Calculated properties

rhombohedral YbRbO2 (space group R-3m, rhombohedral) was studied in HSE06, where its average volume per atom equals 16.2 Å^3/atom. When YbRbO2 (R-3m) is measured, the volume is 16.15 Å³/atom (diffraction).